[an optimally tuned hybrid (PBE-based)] ScAuO2 (space group P63/mmc): tuned short-range Fock exchange fraction α = 31.8 %, spread of the Wannier function used for tuning = 1.33 Å²
[DD-r2SCANH with spin-orbit coupling] YBO2Se (space group Cmc21): computed bandgap = 4.20 eV [experiment: band gap = 3.45 eV (optical)]
[DFT-r2SCAN] Ba5As3 (space group P63/mcm) (remark: the magnetic order is undecided): maximum local magnetic moment = 0.06 Bohr magnetons, volume magnetization μ0M = 0.04 T
[DFT-r2SCAN] CoFeMg (space group Imma): bulk modulus B0 = 113 GPa
[DFT-r2SCAN] WZnSrBaO6 (space group I-4): computed bandgap = 3.43 eV [experiment: WZnSrBaO6 (Fm-3m): band gap = 3.5 eV (powder, 295 K, diffuse reflectance)]
[r2SCAN+U] PtCuLa4Ba2O10 (space group Cmmm): heat of formation = -2.97 eV atom⁻¹
[r2SCAN+rVV10] CaAu8Bi3 (space group R3m), (01-15) surface: E_surf = 1.01 J/m²
[r2SCAN+rVV10] Cd2Ba2As3 (space group C2/m), (100) facet: E_surf = 0.71 J/m²
[DFT-r2SCAN] Ga2FeHf6 (space group P-62m): heat of formation = -0.32 eV atom⁻¹
[r2SCAN+U, with HSE06's ε∞] MnNiP2O7 (space group C2): static dielectric constant = 9.8
[DFT-r2SCAN] SnZrTe4 (space group Cmc21), (021) facet: E_surf = 0.15 J/m²
[r2SCAN+rVV10] silver sulphite (space group P21/c): bulk modulus B0 = 58 GPa